We ran PBE+D3(BJ) on MoSeTe (space group #186) (-0.8% isotropic strain within the (0001) plane) and found that its energy relative to the unstrained structure is 1.846 meV per atom and its average in-plane stress (tensile positive) is -1.544 GPa.
We ran HSE06 hybrid DFT on In4NP3 (space group R3m) (-1% uniaxial strain along [1-100]) (remark: doubtful: the step to a band edge, which was taken from another method's bands, may not hold here) and found that its calculated energy gap is 0.00 eV.
When Pt₂Ti₂SiGe (space group #115) is calculated with DFT (PBEsol) (remark: doubtful), the electron effective mass is 0.54 mₑ.
When fluorite CdF2 (space group Fm-3m) is calculated with RPBE, the lowest optical phonon frequency at Γ (imaginary shown as negative) is 175.5 cm^-1, the average electronic part of the relative permittivity is 2.771, the long-wavelength refractive index n∞ averaged over polarisation directions is 1.665 and the birefringence Δn (ne − no) is 0.000. Experimentally, CdF2 (Fm-3m) has an electronic permittivity of 2.4 (fluorite, 80 K) and a refractive index of 1.56 (at 589 nm, 298 K).
We ran PBE+U on Mn3As4O6F6 (space group I-43m) and found that its a is 8.426 angstrom.
We ran DFT (PBEsol) on Hf₄CSb₄ (space group #139) and found that its atomic volume is 29.1 Å^3/atom.
We ran MACE-MPA-0 (machine-learned potential) on TiSnSe₄ (space group #82) and found that its Hill shear modulus is 2.44 GPa, its Hill-averaged Young's modulus is 5.63 GPa, its elastic modulus C11 is 6.35 GPa, its elastic modulus C12 is -3.02 GPa, its elastic modulus C13 is 2.83 GPa and its elastic modulus C33 is 16.82 GPa.
When R-niobium pentoxide (space group #12) is calculated with MACE-MPA-0 (machine-learned potential) (remark: doubtful: it includes the strain energy of another functional's geometry), the total energy with respect to the C2/c structure is -25.43 meV per atom.
We ran DFT (PBEsol) on TiSc₂CaO₆ (space group #44) and found that its theoretical density is 3.780 g cm⁻³, its mean nearest-neighbour (NN) spacing is 1.961 angstrom, its a is 5.689 angstrom, its unit cell dimension b is 8.026 angstrom, its lattice constant c is 5.270 angstrom and its average Ca-site bond length (5 nearest neighbors) is 2.343 angstrom.
We ran GFN1-xTB (tight binding) on α-silicon nitride (space group #159) (+2.4% uniaxial deformation along [112̄0]) (remark: doubtful) and found that its directional harmonic mean hole mass ⟨1/mh*⟩⁻¹ is 2.325 mₑ.
We ran r2SCAN meta-GGA on zinc-blende ZnS (space group F-43m) (-1.6% uniaxial strain along [110]) and found that its atomic volume is 19.3 Å^3/atom. Measurements on unstrained ZnS (F-43m) find a volume of 20.51 Å³/atom (diffraction).
When VCoLa₂O₆ (space group #14) is calculated with PBE+U, the a is 5.562 angstrom, the unit cell dimension b is 5.630 angstrom, the lattice constant c is 9.686 angstrom and the angle β between the conventional lattice vectors a and c is 124.7 deg.